DFT results

compound; symmetry; case; measured; method; remark; result
KHg2; Imma; neutral K vacancy, 24-atom cell; -; PBEsol; -; D(E) averaged from about 0.4 eV below to about 0.4 eV above EF 0.465 states/eV per atom
yttrium sesquiselenide; -; neutral selenium monovacancy (6-fold site) in a sheet, 35-atom cell; -; PBE; -; "vertical distance between the top and bottom atoms 6.487 Å; average outward displacement of the defect's nearest neighbors 0.004 Å; maximum atomic displacement in the host lattice 0.064 Å"
orthorhombic PtSi; Pnma; (001) surface, 9.0 Å film; PtSi (Pnma): work function 4.97 eV; PBE; -; E_vac − EF 4.80 eV
tetragonal cesium hexachloroplumbate(IV); I4/mmm; -; -; PBEsol; -; "cell length a 7.356 Å; lattice parameter c 10.40 Å; ρ_calc 4.048 g/cm³; mean nearest-neighbour distance 2.790 Å; avg. distance from Pb to its 6 NNs 2.537 Å"
MnP-type vanadium monosulfide; -; -; volume 14.11 Å³/atom (diffraction); PBE; -; mean atomic volume 13.6 Å³/atom
S-phase MgCuAl2 (001); -; 10.6 Å film; -; r2SCAN; doubtful: it includes the strain energy of another functional's geometry; surface energy per unit area 1.56 J m⁻²
ThRu2Ge2; I4/mmm; (100) surface, 4.2 Å film; -; r2SCAN; -; E_vac − EF 4.41 eV
monoclinic ZrSSe; C2/m; two-dimensional crystal, 2 layers; -; r2SCAN+D3(BJ); -; ionization energy 6.17 eV
orthorhombic K2SbNbO6; Pmm2; neutral potassium antisite on the antimony site, 40-atom cell; -; LDA; doubtful: the moment doesn't fit the electron count, so bands are partly filled on this k-mesh; "computed largest spacing between adjacent energy levels near the Fermi level 1.507 eV; computed energy separation between the highest filled and lowest empty states 0.000 eV"
Fe5Co4Ni; P4/mmm; -; -; r2SCAN; -; "D(E) averaged from about 0.2 eV below to about 0.2 eV above EF 0.641 states/eV per atom; spin polarisation of the electronic states near the Fermi level -56.29 %; maximum local spin moment 3.053 μB"
trigonal GeSi3C3Sn; P3m1; neutral carbon monovacancy (next to 1 Si), 32-atom cell, from the pure elements; -; SevenNet-l3i5 (machine-learned potential); -; formation energy E_f -0.22 eV
monoclinic Hf2ZrTiS8; C2/m; two-dimensional crystal, 1 layer; -; PBE+D3(BJ); -; energy of cleavage 0.43 J m⁻²
tetragonal ScAlN2 (110); P4/mmm; 6.5 Å film; -; rev-vdW-DF2; -; ionization energy 3.88 eV
rutile-type chromium dioxide (100); -; 4.4 Å film; -; PBEsol; -; "mean nearest-neighbour distance 1.780 Å; slab thickness d between the centres of the outermost atoms 3.867 Å; shortest interatomic distance 1.775 Å"
hexagonal rhodium metal; P63/mmc; neutral vacancy (site 2 of 2), 36-atom cell; -; PBEsol; -; "average outward displacement of the defect's nearest neighbors -0.031 Å; maximum atomic displacement in the host lattice 0.046 Å"
magnesium bromide; -; two-dimensional crystal; -; HSE06@PBE; -; CBM depth below vacuum 1.85 eV
tetragonal CaPd2As2 (100); I4/mmm; 4.3 Å film; -; r2SCAN; doubtful; D(E) averaged from about 0.2 eV below to about 0.2 eV above EF 0.407 states/eV per atom
hexagonal Ir3Pt (0001); P63/mmc; 4.5 Å film; -; r2SCAN; -; E_vac − EF 5.49 eV
trigonal W2Mo (10-10); P-3m1; 7.7 Å film; -; PBEsol; -; surface energy per unit area 3.81 J m⁻²
MoO3-II; P21/m; H substituting for O (site 2 of 3), 1 in 24; -; LDA; doubtful: it includes the strain energy of another functional's geometry; energy of substitution 3.04 eV
tetragonal TaWO4 (110); I41md; 4.9 Å film; -; PBEsol; -; D(E) averaged from about 0.2 eV below to about 0.2 eV above EF 0.372 states/eV per atom
monoclinic SnSiGe2S8; C2; -; -; PET-OMat-S (machine-learned potential); -; ΔHf -0.36 eV per atom
rock-salt LaP; Fm-3m; (001) surface, 12.1 Å film; -; PBE; -; E_vac − EF 3.70 eV
tetragonal NbMoRu6; P4/mmm; neutral molybdenum monovacancy, under +2% of biaxial strain in the (001) plane, 32-atom cell, from the pure elements; -; PET-OMAD-S (machine-learned potential); -; formation energy E_f 4.02 eV
monoclinic SnGe3S2Se2; Pm; two-dimensional crystal, 1 layer; -; rVV10; -; "mean nearest-neighbour distance 2.533 Å; vertical distance between the top and bottom atoms 2.736 Å; cell length a 4.363 Å; lattice parameter b 7.939 Å"
tetragonal InGaAl2N4; I-4; germanium atom occupying an aluminum lattice site (site 2 of 2), 1 in 8; -; PBE+D3(BJ); doubtful: it includes the strain energy of another functional's geometry; energy of substitution 3.74 eV
rhombohedral RuNi (10-10); R-3m; 4.5 Å film; -; r2SCAN; -; D(E) averaged from about 0.2 eV below to about 0.2 eV above EF 1.884 states/eV per atom
Cd4ZnS2Se3; Imm2; (100) surface, 4.2 Å film; -; PET-OMAD-S (machine-learned potential); -; surface energy per unit area 0.31 J m⁻²
alpha-molybdenum digermanide (001); -; 17.1 Å film; -; LDA; doubtful: it includes the strain energy of another functional's geometry; surface energy per unit area 2.53 J m⁻²
orthorhombic VWMoSi6; Fmm2; neutral interstitial carbon atom, 27-atom cell, from the pure elements; -; optB88-vdW; doubtful: it includes the strain energy of another functional's geometry; formation energy E_f 3.35 eV
orthorhombic RuIrO4; Cmmm; niobium atom occupying an iridium lattice site, 1 in 4; -; r2SCAN; -; D(E) averaged from about 0.4 eV below to about 0.4 eV above EF 0.472 states/eV per atom
löllingite (iron diarsenide); -; neutral interstitial argon atom, 24-atom cell; -; rVV10; -; "total magnetic moment per cell 1.983 μB; maximum local spin moment 0.601 μB"